Q: What does r2SCAN, at 300 K with vibrations give for HgO6Pt3 (Cmmm)?
A: The volume at 300 K with vibrations by r2SCAN is 12.04 Å³ per atom.

Q: What does r2SCAN, at 300 K with vibrations give for fluorite-type NiSi2?
A: The volume at 300 K with vibrations by r2SCAN is 13.17 Å³ per atom.
Experiment gives NiSi2 (Fm-3m) a volume of 13.17 Å³/atom (diffraction).

Task: estimate the r2SCAN, at 300 K with vibrations result for CaCo2Si2 (I4/mmm).
Answer: volume at 300 K with vibrations by r2SCAN 14.94 Å³ per atom

Task: estimate the r2SCAN, at 300 K with vibrations result for N4YZr4 (I4/m).
Answer: volume at 300 K with vibrations by r2SCAN 14.13 Å³ per atom

Q: What does r2SCAN+rVV10, at 300 K with vibrations give for Al2MgS4 (I-4)?
A: The volume at 300 K with vibrations by r2SCAN is 21.99 Å³ per atom.
Measurements on Al2MgS4 (Pnma) find a volume of 19.10 Å³/atom (diffraction).

Q: What does r2SCAN, at 300 K with vibrations give for WC-type CMo?
A: The volume at 300 K with vibrations by r2SCAN is 10.42 Å³ per atom.

Task: estimate the r2SCAN, at 300 K with vibrations result for Mg2Pd5 (C2/m).
Answer: volume at 300 K with vibrations by r2SCAN 15.57 Å³ per atom

Q: What does r2SCAN, at 300 K with vibrations give for O7Pt2Sc2 (Fd-3m)?
A: The volume at 300 K with vibrations by r2SCAN is 11.01 Å³ per atom.